{"formula": "AlB2-type B₂Sc", "xc": "DFT-HSE06", "average volume per atom [Å^3/atom]": 10, "lab value": "volume 10.08 Å³/atom (diffraction)"}
{"formula": "scheelite GeHfO₄", "xc": "DFT-r2SCAN", "bulk modulus B [GPa]": 238, "lab value": "bulk modulus 242 GPa (high-pressure angle-dispersive powder X-ray diffraction)"}